DFT results

We ran HSE06 on monoclinic Sn4S3Te (No. 12) and found that its calculated Eg is 0.00 eV.
When monoclinic Mg2HfZrN4 (No. 10) (+2.4% isotropic strain within the (010) plane) is calculated with DSH, the calculated Eg is 2.21 eV.
When anatase TiO2 (I41/amd) (+4.5% shear strain between [100] and [001]) is calculated with HSE06, the calculated Eg is 3.64 eV. When unstrained TiO2 (anatase, I41/amd) is measured, the band gap is 3.2 eV.
We ran MGGAC on tetragonal Si5C3Ge2 (No. 119) and found that its calculated Eg is 0.00 eV.